{"formula": "hcp Ag", "case": "started as hcp", "measured": "Ag (Fm-3m): longitudinal speed of sound = 3.6 km/s (approximate), transverse speed of sound = 1.61 km/s (polycrystal, 295 K), Debye temperature = 225 K (bulk)", "xc": "DFT (LDA)", "longitudinal acoustic velocity (polycrystalline average) [km/s]": 4.104, "vt (polycrystal) [km/s]": 1.884, "ΘD (elastic) [K]": 248.9}
{"formula": "wurtzite AlN", "measured": "bulk modulus = 209 GPa (wurtzite, ultrasonics)", "xc": "MEAM (force field)", "bulk modulus B0 [GPa]": 236}